How well do first-principles methods describe YCo4B (P6/mmm)?

### Lattice constant a
| source | value | notes |
|---|---|---|
| DFT-PBEsol | 4.926 Å | calculated |
| DFT-PBE | 5.009 Å | calculated |
| expt. | 5.02 Å | CeCo4B type, 298 K |
| expt. | 5.026 Å | CeCo4B type, 298 K |

### Net moment
| source | value | notes |
|---|---|---|
| DFT (LDA) | 0.502 μB/atom | calculated |
| revTPSS | 0.625 μB/atom | calculated |
| DFT-PBEsol | 0.581 μB/atom | calculated |
| TPSS | 0.605 μB/atom | calculated |
| DFT-PBE | 0.608 μB/atom | calculated |
| optB88-vdW | 0.55 μB/atom | calculated |
| LAK | 0.914 μB/atom | calculated |
| DFT-r2SCAN | 0.746 μB/atom | calculated |
| expt. | 0.442 μB | saturation moment per atom, CeCo4B type, 4.2 K |
| expt. | 0.443 μB | saturation moment per atom |

### Lattice constant c
| source | value | notes |
|---|---|---|
| DFT-PBEsol | 6.754 Å | calculated |
| DFT-PBE | 6.815 Å | calculated |
| expt. | 6.891 Å | CeCo4B type, 298 K |

### Volume
| source | value | notes |
|---|---|---|
| DFT-PBEsol | 11.83 Å³/atom | calculated |
| MACE-MPA-0 (machine-learned potential) | 12.4 Å³/atom | calculated |
| SevenNet-l3i5 (machine-learned potential) | 12.4 Å³/atom | calculated |
| PET-OMat-S (machine-learned potential) | 12.27 Å³/atom | calculated |
| revTPSS | 11.95 Å³/atom | calculated |
| DFT-r2SCAN | 12.31 Å³/atom | calculated |
| DFT-PBE | 12.35 Å³/atom | calculated |
| expt. | 12.54 Å³/atom | diffraction |